DFT results

| Compound | Symmetry | Functional | Volume [Å³ per atom] | expt. |
|---|---|---|---|---|
| yttrium cobalt germanide (Y3Co2Ge3) | Cmcm | r2SCAN | 19.1 | - |
| SrHfZrSnO6 | R3 | r²SCAN+rVV10 | 14.0 | - |
| lithium chromium oxide (LiCrO2) | P4/mmm | r²SCAN+U | 8.2 | LiCrO2 (R-3m): volume = 8.76 Å³/atom (diffraction) |
| PrB2C2 | I4/mcm | r2SCAN | 11.3 | PrB2C2 (P4/mbm): volume = 11.07 Å³/atom (diffraction) |
| Sr2OF2 | P3m1 | r2SCAN | 16.4 | - |
| Al(IO3)3 | P63 | r2SCAN | 14.2 | - |
| Zn3BeTe4 | P-43m | r²SCAN+rVV10 | 26.6 | - |
| zirconium hydride (ZrH3) | P63/mmc | r2SCAN | 7.6 | - |
| Tc5SiB2 | I4/mcm | PBEsol | 11.7 | - |
| claudetite (As2O3) | P21/c | HSE06+D3 | 15.2 | volume = 15.30 Å³/atom (diffraction) |
| RbInSi2S6 | I4/mcm | r²SCAN+rVV10 | 27.9 | - |
| CaCN2 | R-3m | HSE06 | 14.6 | volume = 14.54 Å³/atom (diffraction) |